DFT (PBEsol) run on SrSnS2 (space group Cm) finished: V/N = 25.6 Å³ per atom
DFT (PBEsol) run on ordered Sc0.5Ga0.5N (space group Pmmn, no. 59) finished: V/N = 10.3 Å³ per atom
r2SCAN+D3(BJ) run on SrSnP2O8 (space group C2/m) finished: V/N = 13.1 Å³ per atom; vs observed: SrSnP2O8 (C2/c): volume = 13.23 Å³/atom (293 K, diffraction)
HSE03+SOC run on Ba2IrCu (space group R3m), at 0.5 GPa finished: V/N = 34.7 Å³ per atom
TM run on AuCsC2 (space group P4/mmm, no. 123) finished: V/N = 28.7 Å³ per atom
GFN1-xTB (tight binding) run on ordered Mo0.5W0.5Se2 (space group P-6m2, no. 187) (remark: doubtful: it relaxed to a cell whose proportions differ from the given one's by over 8%) finished: V/N = 19.3 Å³ per atom
DFT (PBEsol) run on MgSiSe3 (space group R-3, no. 148) finished: V/N = 21.0 Å³ per atom
vdW-DF3-opt2 run on HgCdSTe (space group P3m1) finished: V/N = 30.5 Å³ per atom
DFT (r2SCAN) run on Fe3RuSi4 (space group Im-3m) finished: V/N = 10.8 Å³ per atom
PET-OMat-S (machine-learned potential) run on BeGeAs2 (space group I-42d) finished: V/N = 20.3 Å³ per atom
vdW-DF-cx run on InLa3O (space group P4/mmm, no. 123) finished: V/N = 25.4 Å³ per atom
SCAN+rVV10 run on CoC2N2S2 (space group C2/m), at 2 GPa finished: V/N = 15.0 Å³ per atom; vs observed: CoC2N2S2 (C2/m) at ambient pressure: volume = 16.72 Å³/atom (300 K, diffraction)
r2SCAN+rVV10 run on Ni2RuW (space group I-4m2, no. 119) finished: V/N = 12.5 Å³ per atom
rVV10 run on nickel germanide (space group P4/nmm, no. 129), -1.5% (110) biaxial strain finished: V/N = 13.5 Å³ per atom; vs observed: unstrained NiGe (Pnma): volume = 13.40 Å³/atom (diffraction)
BLYP run on Rh2SrAs2 (space group I4/mmm, no. 139) finished: V/N = 21.9 Å³ per atom
DFT (LDA) run on ordered Sn0.6Si0.3Ge0.1 (space group R3m, no. 160), +1% [11-20] uniaxial strain finished: V/N = 27.6 Å³ per atom
DFT (r2SCAN) run on AlCsS2 (space group C2/c, no. 15) (remark: doubtful: two programs disagree under PBEsol) finished: V/N = 31.3 Å³ per atom
PET-OMAD-S (machine-learned potential) run on CdZn3C4N8 (space group R-3m, no. 166) finished: V/N = 11.1 Å³ per atom
PET-OMat-S (machine-learned potential) run on cesium hexafluorohafnate (space group P-3m1, no. 164) finished: V/N = 20.8 Å³ per atom; vs observed: volume = 19.65 Å³/atom (diffraction)
r2SCAN+rVV10 run on 2H-tungsten telluride, -1% [0001] uniaxial strain finished: V/N = 25.6 Å³ per atom
DFT (PBEsol) run on RhV2C (space group R3m, no. 160) finished: V/N = 11.2 Å³ per atom
DFT (LDA) run on In5Sb3Se3 (space group Pmm2, no. 25) finished: V/N = 32.2 Å³ per atom
r2SCAN+D3(BJ) run on SbO (space group P-3m1, no. 164) finished: V/N = 18.1 Å³ per atom
DFT (PBEsol) run on ZrNb3C4 (space group Pmmm) finished: V/N = 11.4 Å³ per atom
hybrid DFT (HSE06) run on CrV3B8 (space group P6/mmm, no. 191) finished: V/N = 7.8 Å³ per atom
DFT (PBEsol) run on CdCsAs (space group P4/nmm, no. 129) finished: V/N = 30.6 Å³ per atom
r2SCAN-L run on Os2SrO6 (space group P-31m, no. 162), +1.5% (0001) biaxial strain finished: V/N = 14.2 Å³ per atom
PET-OMAD-S (machine-learned potential) run on ZrSnICl5 (space group P1, no. 1) finished: V/N = 30.0 Å³ per atom
SevenNet-0 (machine-learned potential) run on Li3Te2 (space group P4mm, no. 99) finished: V/N = 23.5 Å³ per atom
PET-OMAD-S (machine-learned potential) run on ordered AlAs0.8Sb0.2 (space group I-4m2, no. 119) finished: V/N = 24.1 Å³ per atom
rMS-RPBEl run on TaTiBa2O6 (space group Fm-3m, no. 225) finished: V/N = 13.6 Å³ per atom
AM05 run on Ag2LiGe (space group Fm-3m, no. 225) finished: V/N = 15.6 Å³ per atom; vs observed: volume = 15.82 Å³/atom (diffraction)